Calculated properties

| formula | space group | case | functional | remark | result | experimental value |
|---|---|---|---|---|---|---|
| NaCl-type SeSn | - | -3% uniaxial deformation along [111] | Hartree-Fock+SOC | - | volume 30.9 Å³ per atom | unstrained SeSn (Fm-3m): volume = 27.27 Å³/atom (diffraction) |
| Cu4MgZr | No. 216 | - | EAM (force field) | without LO-TO splitting | top optical phonon 328 cm⁻¹ | - |